First-principles data

crystal  space group  system  theory  ionization potential [eV]  measured
KAg2VO4  I-42m  (100) surface, 8.7 Å film  PBEsol  5.15  -
ceria (CeO2)  Fm-3m  (111) surface, 6.2 Å film  TASK  6.28  CeO2 (Fm-3m): ionisation energy 7.55 eV (film, (111) face, photoelectron spectroscopy)
ScTiTaO6  P42nm  (100) surface, 4.7 Å film  r2SCAN  8.20  -
AgPbSeF  No. 129  (1 0 0) surface, 12.3 Å film  r²SCAN+SOC  5.02  -
SrTeF6  C2/m  (010) surface, 9.5 Å film  r²SCAN+D3(BJ)+SOC  6.51  -
Cs2MgBr4  No. 139  (1 0 0) surface, 13.4 Å film  PBEsol  5.49  -
Ga3NPSb  No. 8  (0 1 0) surface, 3.7 Å film  HISS  6.14  -
K2AgAuTe2  P-6m2  (11-20) surface, 9.4 Å film  HSE06  5.05  -
Ba2CaTeO6  -  (110)-oriented slab, about 12 Å thick, with Se for the outermost O  HISS+SOC  5.29  -
AgHS  No. 40  (1 1 0) surface, 6.5 Å film  HSE12s  6.27  -
CdHg2Se3  No. 9  (0 1 0) surface, 19.5 Å film  mBEEF  5.71  -
scheelite LuVO4  -  (1 0 1) surface, 4.5 Å film  PBEsol  7.14  -